DFT results

Calculations on NbAgSi2 (space group P4/nmm) with DFT (PBEsol) yield a density of states within about 0.2 eV of the Fermi level of 0.221 states/eV per atom.
Calculations on Fe2Co3Ni3 (space group P-4m2) with EAM (force field) yield a lowest optical phonon at the zone centre (negative if imaginary) of 146.8 cm⁻¹.
With PBE+U, we obtain for Gd2Pt2Cd (space group P4/mbm) a volume of 23 Å³ per atom.
Calculations on Ru2Rh (space group C2/c) (-2.4% [001] uniaxial strain) with DFT (r2SCAN) yield a calculated band gap of 0.0 eV.
With DFT (PBE), we obtain for CuCo3 (space group P-6m2) (strained +1.12% in shear between [1-100] and [0001]) a mean distance to the nearest neighbour of 2.463 Å, a shortest distance from Cu to its first shell of neighbours of 2.499 Å and a longest distance from Cu to its first shell of neighbours of 2.590 Å.
Calculations on AlBiO3 (space group R-3) ((0001)-plane biaxial strain: +1.2%) with PBE+D3(BJ) yield a lattice constant a of 5.095 Å, a lattice constant c of 18.61 Å, a density of 6.760 g/cm³, a mean distance to the nearest neighbour of 1.959 Å, a shortest distance from Bi to its first shell of neighbours of 2.113 Å and a longest distance from Bi to its first shell of neighbours of 2.113 Å. In the lab, unstrained AlBiO3 (perovskite, R3c) shows a density of 8.201 g/cm³ (from unit-cell volume).
Calculations on W2Mo2SeTe7 (space group P3m1) with rev-vdW-DF2 yield a calculated band gap of 0.5 eV.
With B3LYP, we obtain for SnSiO4 (space group C2221) (+1% biaxial strain in the (001) plane) a calculated band gap of 5.1 eV.
Calculations on KCoF3 (space group P4/mmm) with DFT (r2SCAN) yield a net magnetic moment of 0.0 μB per atom.
Calculations on WC-type NbN (space group P-6m2) (+1% [0001] uniaxial strain) with DFT (r2SCAN) yield a volume of 11 Å³ per atom. In experiments on unstrained NbN (P-6m2), the volume is 10.44 Å³/atom (diffraction).
Calculations on CoNi2Si6 (space group P-3m1) (strained +2.25% in shear between [1-100] and [0001]) with DFT (LDA) yield a density of states within about 0.2 eV of the Fermi level of 0.168 states/eV per atom, an energy relative to the unstrained cell of 1.523 meV/atom and a shear stress of 1.776 GPa.
Calculations on Sb2Te2ClI (space group P3m1) with PET-OMAD-S+D3(BJ) (machine-learned potential) yield a lowest optical phonon at the zone centre (negative if imaginary) of 26.66 cm⁻¹.
Calculations on WSn2Se6 (space group C2/m) with optB88-vdW yield a volume of 26 Å³ per atom.
With DFT (PBEsol), we obtain for ZrTaAlC (space group P3m1) a density of states within about 0.4 eV of the Fermi level of 0.362 states/eV per atom.
Calculations on TaCr5N6 (space group P-6m2) with PET-OMAD-S (machine-learned potential) yield a volume of 8 Å³ per atom.
With DFT (PBE), we obtain for NaLiAg2Te2 (space group P-3m1) a density of 5.640 g/cm³, a mean distance to the nearest neighbour of 2.940 Å, a lattice constant a of 4.660 Å, a lattice constant c of 7.841 Å and a mean distance from the Ag site to its 3 nearest neighbours of 2.862 Å.
Calculations on NaZnP (space group P4/nmm) (+1.5% uniaxial strain along [001]) with DFT (PBEsol) yield a volume of 19 Å³ per atom.
With DFT (r2SCAN), we obtain for InScO3 (space group R3c) a calculated band gap of 3.5 eV.
Calculations on MgZnV2F10 (space group C2) with DFT (r2SCAN) yield a volume of 12 Å³ per atom.
With PET-OMat-S (machine-learned potential), we obtain for ordered Zr0.5Hf0.5O2 (space group P-4m2) ((001)-plane biaxial strain: -1%) an energy relative to the unstrained cell of 3.986 meV/atom and a mean in-plane stress, positive in tension of -5.666 GPa.
Calculations on HfAl (space group P-6m2) with DFT (PBEsol) yield a volume of 19 Å³ per atom.
With SevenNet-l3i5 (machine-learned potential), we obtain for ZnAg2Ge (space group Fm-3m) an elastic constant C11 of 71.16 GPa, an elastic constant C12 of 83.62 GPa and an elastic constant C44 of 1.34 GPa.
With rev-vdW-DF2, we obtain for PbCdSe2 (space group R3m) a volume of 30 Å³ per atom.
Calculations on KScZr2O6 (space group Amm2) with PW91 yield a hole mass (harmonic mean over directions) of 1.797 m_e.